Calculated properties

Q: What does PBEsol give for the Sn_Al defect (next to 2 P and 2 Sb) in monoclinic Al₃PSb₂ (#8) (site fraction 1/15)?
A: The lattice constant a is 7.269 Å, the lattice constant b is 12.57 Å, the lattice constant c is 4.272 Å, the mean distance from the doped site to its 4 nearest neighbours is 2.759 Å and the change in volume per atom is 1.671 %.

Q: What does SCAN give for an isolated sheet of ZrSn₂S₆?
A: The electron affinity is 5.67 eV.

Task: estimate the PBE result for monoclinic ordered Ta₀.₇₅Nb₀.₂₅NO (#8).
Answer: formation energy -1.87 eV per atom

Q: What does PBE give for a (010)-oriented surface of orthorhombic HfPtSi (#62) (film thickness 5.8 Å)?
A: The work function is 4.63 eV.

Q: What does PBEsol give for a (100)-oriented surface of orthorhombic ordered Ga₀.₈Al₀.₂As (#44) (film thickness 4.0 Å)?
A: The surface energy is 0.59 J/m².

Task: estimate the r2SCAN result for monoclinic Mo₃Al₈ (#12).
Answer: lattice constant a 9.174 Å, lattice constant b 3.633 Å and lattice constant c 10.03 Å

Task: estimate the GFN1-xTB (tight binding) result for monoclinic In₆As₅P (#8).
Answer: shear modulus (Hill average) 13.36 GPa, Young's modulus (Hill average) 37.08 GPa, Poisson's ratio (Hill average) 0.388, Vickers hardness (empirical estimate) 2.017 GPa, longitudinal speed of sound in a polycrystal 3.659 km/s and transverse speed of sound in a polycrystal 1.567 km/s

Task: estimate the PET-OMat-S (machine-learned potential) result for a neutral Au vacancy in L10 AuCu (P4/mmm) (32-atom cell, Au-rich).
Answer: formation energy 1.12 eV

Q: What does PBEsol give for a film with its surfaces parallel to the (0001) planes of copper (t ≈ 8 Å, outermost Cu atoms replaced with Rh)?
A: The density of states within about 0.2 eV of the Fermi level is 0.986 states/eV per atom.

Q: What does MACE-MPA-0 (machine-learned potential) give for SnCSi6 (Pm)?
A: The bulk modulus is 75 GPa.

Task: estimate the EAM (force field) result for monoclinic AgAl₅ (#10) (remark: without LO-TO splitting).
Answer: highest zone-center phonon 284 cm⁻¹

Q: What does PBEsol give for a (010)-oriented surface of orthorhombic indium monosulfide (film thickness 5.3 Å)?
A: The mean distance to the nearest neighbour is 2.640 Å, the distance between the film's outermost nuclei is 2.855 Å and the shortest distance between two atoms is 2.640 Å.

Q: What does SCAN give for a (010)-oriented surface of monoclinic Bi₃SbSe₃Te₃ (#8) (film thickness 4.2 Å) (remark: doubtful: it includes the strain energy of another functional's geometry)?
A: The surface energy is 0.24 J/m².

Q: What does LDA give for a (0001)-oriented surface of hcp lithium (film thickness 12.7 Å) (remark: doubtful: it includes the strain energy of another functional's geometry)?
A: The surface energy is 0.54 J/m².

Task: estimate the PBEsol result for a (11-20)-oriented surface of B4 magnesium selenide (film thickness 4.2 Å).
Answer: electron affinity 3.33 eV

Task: estimate the PBE result for the (100) surface of Ga3NAs2 (Imm2) (3.8 Å film).
Answer: electron affinity 3.56 eV

Task: estimate the SevenNet-0 (machine-learned potential) result for monoclinic ordered MgGeAs₀.₅P₁.₅ (#5).
Answer: bulk modulus 59 GPa

As measured, SiSe2 (Ibam) has a formation enthalpy of -180 kJ/mol (298 K, thermochemical tables).
Q: What does LDA give for SiSe2 (I-42d)?
A: The formation energy is -0.39 eV per atom.

Task: estimate the PBEsol result for monoclinic ordered Sc₀.₇₅Al₀.₂₅N (#12).
Answer: volume 10.5 Å³ per atom

Q: What does HSE06 give for a (11-20)-oriented surface of rhombohedral ordered In₀.₅Ga₀.₅P₀.₅As₀.₅ (#160) (film thickness 6.1 Å)?
A: The calculated band gap is 0.88 eV.

Q: What does PBE give for a (0001)-oriented surface of rhombohedral BaPb₃ (#166) (film thickness 5.7 Å)?
A: The work function is 2.24 eV.

Task: estimate the LDA result for a neutral Ga-on-Cr antisite in CrGaO3 (R3c) (40-atom cell, from the pure elements) (remark: doubtful: it includes the strain energy of another functional's geometry).
Answer: formation energy 0.24 eV

Task: estimate the PBE result for Si substituting for N in rock-salt ScN (Fm-3m) (1 in 16).
Answer: lattice constant a 4.582 Å, mean distance from the doped site to its 6 nearest neighbours 2.456 Å and change in volume per atom 4.322 %

Q: What does HSE06 give for monoclinic Sn₂Ge₂AsS₂Cl (#6)?
A: The calculated band gap is 0.64 eV.